Computed values

Task: estimate the r2SCAN+U result for Sr4NiO5 (Pmmm).
Answer: V/N 15 A^3/atom

Q: What does r2SCAN meta-GGA give for GaCo$_3$Ti$_3$Ge$_2$(11-21) surface (P-62m, No. 189)?
A: The γ$_{surf}$ is 1.9 J m⁻².

Task: estimate the r2SCAN meta-GGA result for Ru$_3$TiB$_2$ (Pmm2, No. 25).
Answer: heat of formation -0.5 eV per atom

Q: What does r2SCAN meta-GGA give for the (01-12) surface of (CO2)3(Cl2) (R-3c)?
A: The γ$_{surf}$ is 0.0 J m⁻².

Task: estimate the DFT (PBEsol) result for In7Si (P21/m).
Answer: V/N 26 A^3/atom

Q: What does r2SCAN meta-GGA give for SrTi2H6 (R-3m)?
A: The largest atom-resolved magnetic moment is 0.76 μ_B, the saturation magnetisation μ_0M_s is 0.02 T and the magnitude of the spin polarisation of the Fermi-level density of states is 29 %.

Task: estimate the r2SCAN meta-GGA result for HfZnN (Pmm2, No. 25).
Answer: volumetric mass density 11.14 g/cc, energy relative to competing phases 73 meV per atom, cohesive energy (E$_{coh}$) 5.41 eV per atom and density of states at the Fermi level 0.19 per eV per atom

Q: What does r2SCAN meta-GGA give for Zn$_2$Ca$_3$O$_5$ (Pbam, No. 55)?
A: The net magnetic moment μ is 0.0 μB per atom.

Q: What does HSE06 hybrid DFT give for orthorhombic ScClF₆ (#63)?
A: The calculated smallest direct band-gap energy E$_g$,dir is 5.41 eV.

Q: What does r2SCAN meta-GGA give for Co$_3$Zr$_3$Ge$_2$P (P-62m, No. 189)?
A: The heat of formation is -0.8 eV per atom.

Q: What does r2SCAN meta-GGA give for ZrCuS$_2$(01-11) surface (P3m1, No. 156)?
A: The γ$_{surf}$ is 0.4 J m⁻².

Task: estimate the r2SCAN meta-GGA result for InAu$_4$Rb$_3$ (R3m, No. 160).
Answer: heat of formation -0.3 eV per atom

Q: What does HSE06 with spin-orbit coupling give for BiLiS$_2$ (P-3m1, No. 164)?
A: The ΔE$_g$ (smallest vertical gap minus band gap, HSE06 with SOC) is 0.07 eV and the SOC-induced band gap narrowing (HSE06) is 0.88 eV.

Q: What does r2SCAN meta-GGA give for AlMnCoMgO$_6$ (R-3, No. 148)?
A: The largest atom-resolved magnetic moment is 2.57 μ_B, the saturation magnetisation μ_0M_s is 0.00 T and the energy by which FM order is favored over the best competing order is -35 meV per magnetic atom.

Task: estimate the r2SCAN meta-GGA result for FeMn$_3$Ta$_2$ (P6$_3$/mmc, No. 194) (element: Mn).
Answer: average Mn 2p3/2 screening shift 0.17 eV

Q: What does r2SCAN+U give for BiMnO$_4$B (Pnma, No. 62)?
A: The shear modulus μ is 25 GPa and the Young modulus is 67 GPa.

Task: estimate the r2SCAN meta-GGA result for Mo$_2$WN$_3$ (P-62m, No. 189).
Answer: net magnetic moment μ 0.0 μB per atom

Q: What does r2SCAN meta-GGA give for ZrGa$_2$NiN$_4$ (Pmn2$_1$, No. 31)?
A: The net magnetic moment μ is 0.0 μB per atom.

Q: What does r2SCAN+rVV10 give for Zr2SnO6 (P21/c)?
A: The heat of formation is -3.1 eV per atom.

Q: What does an optimally tuned hybrid give for SiO$_2$ (silica) (I-43m, No. 217)?
A: The calculated E$_g$ is 10.4 eV.
Experiment gives SiO2 (amorphous, fused silica) a band gap of 9.0 eV (298 K).

Task: estimate the r2SCAN meta-GGA result for Ir$_5$CaSi$_3$ (Pnma, No. 62).
Answer: volumetric mass density 13.17 g/cc, energy relative to competing phases 42 meV per atom, cohesive energy (E$_{coh}$) 6.53 eV per atom and density of states at the Fermi level 0.30 per eV per atom

Q: What does r2SCAN+rVV10 give for Sc$_2$Se$_3$ (scandium(III) selenide) (P-31m, No. 162)?
A: The heat of formation is -1.9 eV per atom.

Task: estimate the r2SCAN meta-GGA result for IrFeV$_2$ (Pmmm, No. 47) (remark: the magnetic order is undecided).
Answer: net magnetic moment μ 0.8 μB per atom

Q: What does r2SCAN+rVV10 give for Bi2TeSe6 (Pnma)?
A: The volumetric mass density is 6.57 g/cc, the energy relative to competing phases is 26 meV per atom and the cohesive energy (E$_{coh}$) is 2.87 eV per atom.

Task: estimate the r2SCANh result for monoclinic vanadium sesquioxide.
Answer: heat of formation -2.8 eV per atom
When V2O3 (R-3c) is measured, the formation enthalpy is -1219 kJ/mol (298 K, Kubaschewski thermochemical tables).

Q: What does r2SCAN+U give for VMnSiO$_4$ (Pnma, No. 62)?
A: The bulk modulus B$_0$ is 136 GPa.

Q: What does DFT (PBEsol) give for AlNi$_2$Si (Fm-3m, No. 225)?
A: The net magnetic moment μ is 0.0 μB per atom.

Q: What does HSE06 hybrid DFT give for MoIn$_2$O$_5$ (C2/c, No. 15)?
A: The calculated smallest direct band-gap energy E$_g$,dir is 1.93 eV and the volumetric mass density is 6.70 g/cc.

Task: estimate the r2SCAN+rVV10 result for Ta$_2$SiO$_7$ (P2$_1$, No. 4).
Answer: net magnetic moment μ 0.0 μB per atom

Q: What does HSE06 hybrid DFT give for Ca2PbTe3 (P4/nmm)?
A: The calculated E$_g$ is 1.7 eV.

Q: What does PBEsol+DMFT at 600 K with a fixed double counting, paramagnetic give for Cr$_3$CP (Cmcm, No. 63) (double counting: fixed, bands: pbesol, kelvin: 600)?
A: The gap in the paramagnetic DMFT spectral function is 0.0 eV, the DMFT mass enhancement 1/Z is 2.27, the electronic specific heat coefficient γ per formula unit from dynamical mean-field theory is 39.3 mJ/(mol K²), the largest PM-state long-lived site magnetic moment along one axis calculated with DMFT is 1.10 μ_B and the maximum root-mean-square z component of the instantaneous local moment in DMFT is 2.29 μ_B.

Task: estimate the r2SCAN+rVV10 result for AlHTe (P3m1, No. 156).
Answer: heat of formation -0.3 eV per atom